Calculated properties

Q: What does MACE-MPA-0 (machine-learned potential) give for Y2PdPtAu2Ag2 [C222] (remark: doubtful: it relaxed to a cell whose proportions differ from the given one's by over 8%)?
A: The highest zone-center phonon frequency of the computed cell is 162.6 cm^-1 and the enthalpy of mixing ΔH_mix from the I-4m2 end members YPdAuAg and YPtAuAg is -1.801 meV atom⁻¹.

Task: estimate the HSE06 result for SrYAg2 [P4/mmm] (in the SrCaAg2 lattice) (remark: doubtful: the average over energy may be far from the value at the Fermi level itself, and can even change the other way).
Answer: near-Fermi-level density of states (DOS, window half-width ≈ 0.2 eV) 0.690 states/eV per atom

Q: What does r2SCAN give for RuSi [Pnma]?
A: The near-Fermi-level density of states (DOS, window half-width ≈ 0.4 eV) is 0.618 states/eV per atom.

Q: What does r2SCAN give for marcasite-type FeSe2 [Pnnm] (+3% biaxial strain in the (010) plane)?
A: The min. optical phonon freq. at Γ (imag. as negative) is 147.9 cm^-1, the directionally averaged lattice thermal conductivity κL at 300 K is 17.31 W m⁻¹ K⁻¹ and the isotropic average of the lattice thermal conductivity tensor at 300 K in the absence of isotopic disorder is 19.98 W m⁻¹ K⁻¹.
When unstrained FeSe2 (Pnnm) is measured, the thermal conductivity is 7.96 W/(m K) (polycrystal, 99.7% dense, 300 K, less the electrons' part, laser flash).

Q: What does PET-OMat-S (machine-learned potential) give for Al2SbAs [P-4m2] (superlattice with 1/1 periodicity)?
A: The directionally averaged lattice thermal conductivity κL at 300 K is 37.78 W m⁻¹ K⁻¹, the lattice thermal conductivity perpendicular to the c axis at 300 K is 39.99 W m⁻¹ K⁻¹, the κL along the c axis at 300 K is 33.36 W m⁻¹ K⁻¹ and the isotropic average of the lattice thermal conductivity tensor at 300 K in the absence of isotopic disorder is 38.42 W m⁻¹ K⁻¹.

Q: What does PBEsol give for In3Al3P2Sb4 [P3m1] (at a pressure of 6 GPa)?
A: The min. optical phonon freq. at Γ (imag. as negative) is 19.98 cm^-1.

Q: What does PBEsol give for La3YS6 [P3m1] (under biaxial strain of -1% in the (11-20) plane)?
A: The E_strain is 1.009 meV atom⁻¹ and the ⟨σ∥⟩ (tension positive) is -0.664 GPa.

Task: estimate the PBEsol result for Ca2CoO3 [Immm] (remark: without LO-TO splitting).
Answer: ω_max(Γ) 768 cm^-1

Q: What does PBEsol give for Ta2Ru3IrAl2 [P4mm]?
A: The compression modulus is 249 GPa.

Task: estimate the r2SCAN result for NaNbO2 [R3m].
Answer: mh* (harmonic average over directions) 0.700 mₑ

Q: What does PBEsol give for BeZn2S3 [R3m]?
A: The min. optical phonon freq. at Γ (imag. as negative) is 69.22 cm^-1, the average ε∞ is 5.813, the directionally averaged lattice thermal conductivity κL at 300 K is 22.11 W m⁻¹ K⁻¹, the lattice thermal conductivity perpendicular to the c axis at 300 K is 23.23 W m⁻¹ K⁻¹, the κL along the c axis at 300 K is 19.88 W m⁻¹ K⁻¹ and the isotropic average of the lattice thermal conductivity tensor at 300 K in the absence of isotopic disorder is 23.39 W m⁻¹ K⁻¹.

Task: estimate the PET-MAD-S 1.6 (machine-learned potential) result for CuAlSSe [I212121].
Answer: V/N 19.9 Å³ per atom

Task: estimate the r2SCAN result for Sb2B3P4As [R3m] (remark: without LO-TO splitting).
Answer: ω_max(Γ) 737 cm^-1

Task: estimate the SevenNet-0 (machine-learned potential) result for Sn2AsSe [R-3m] (in the Sn2AsTe lattice) (remark: without LO-TO splitting).
Answer: ω_max(Γ) 114 cm^-1

Q: What does MACE-MPA-0 (machine-learned potential) give for orthorhombic PtSi [Pnma] (remark: without LO-TO splitting)?
A: The ω_max(Γ) is 372 cm^-1.

Task: estimate the LDA result for InAsS [P21/m].
Answer: compression modulus 67 GPa